First-principles data

According to r2SCAN, pyrite-type GeN₂ (biaxially strained by +0.5% in the (001) plane) has a lowest optical phonon at the zone centre (negative if imaginary) of 223.8 cm⁻¹, a mean electronic relative permittivity of 6.769 and a long-wavelength refractive index (mean over directions) of 2.602.
According to PBEsol, Ta₅TiN₆ (Imm2) has a phonon-limited resistivity at 300 K of 17.3 μΩ cm.
According to PBEsol, SnPb₄S₂Te₃ (Cm) has a lowest optical phonon at the zone centre (negative if imaginary) of 24.54 cm⁻¹.
According to r2SCAN, Zr₂CuB₂ (Cmmm) has a density of 6.731 g/cm³, a mean distance to the nearest neighbour of 2.221 Å, a lattice constant a of 3.162 Å, a lattice constant b of 11.89 Å, a lattice constant c of 3.513 Å and a mean distance from the Zr site to its 6 nearest neighbours of 2.527 Å.
According to MACE-MPA-0 (machine-learned potential), Be₃ZnS₃Se (P3m1) (remark: without LO-TO splitting) has a top optical phonon of 587 cm-1.
At the r2SCAN level, Fe₂NiGa (F-43m) shows a volume of 11.7 Å³/atom. Measurements on Fe2NiGa (Fm-3m) find a volume of 12.07 Å³/atom (diffraction).
According to PBEsol, LaYV2O8 (I-4) (-3% biaxial strain in the (100) plane) has an energy relative to the unstrained cell of 13.54 meV/atom and a mean in-plane stress, positive in tension of -5.886 GPa.
According to r2SCAN, RbLi2H3 (I4/mmm) has a volume of 13.3 Å³/atom.